Calculated properties

Formula, Space group, System, expt., Theory, Remark, Result
ordered Sn0.125Si0.375Ge0.5, "P-4m2, #115", +0.8% [001] uniaxial strain, -, DFT-r2SCAN, without LO-TO splitting, highest phonon wavenumber at q = 0 (without LO–TO splitting) 398 1/cm
ordered In0.6Al0.4P, "R3m, #160", +1.6% [0001] uniaxial strain, "In0.6Al0.4P (alloy, P63mc): band gap = 2.23 eV (nanostructure, 300 K, photoluminescence)", PBE+D3(BJ), -, calculated direct band gap 1.112 eV
SrBi2Se4, -, 2D sheet, -, revPBE+D3, -, mean in-plane stiffness (2D Young's modulus) 76.87 N/m
TaNb3V2C6, "C2/m, #12", -, -, DFT-PBEsol, -, calculated band gap 0.00 eV
B2 YRh, -, -, volume = 19.77 Å³/atom (diffraction), SevenNet-l3i5 (machine-learned potential), -, volume 20.4 Å^3/atom
NaBiH6, "R-3, #148", -0.75% (0001) biaxial strain, -, DFT-PBE, doubtful, volume 13.8 Å^3/atom
Pb3ZrTi2O9, "P4mm, #99", -, -, DFT-HSE06, -, calculated band gap 2.88 eV
brucite-type H2CoO2, -, +1.6% (0001) biaxial strain, -, r2SCAN+rVV10, -, strain perpendicular to the (0001) plane -1.343 %
CrZrCN, "P4/mmm, #123", -, -, revTPSS, not the ground state, net spin moment 0.67 μB/atom
TiPtSe2Te2, "Pm, #6", -, -, r2SCAN+D3(BJ), doubtful, N(E) within ~0.2 eV of EF 0.144 states/eV per atom
ordered Ge0.75Si0.25O2, "P2/m, #10", -, -, DFT-PBEsol, -, volume 9.0 Å^3/atom
Ta2W3N5, P-6m2, "+2.4% biaxial strain in the (0001) plane, other dimensions held", -, DFT-PBE, -, N(E) within ~0.2 eV of EF 0.394 states/eV per atom; strain energy 29.07 meV/atom; direction-averaged in-plane stress σip (positive for tension) 17.44 GPa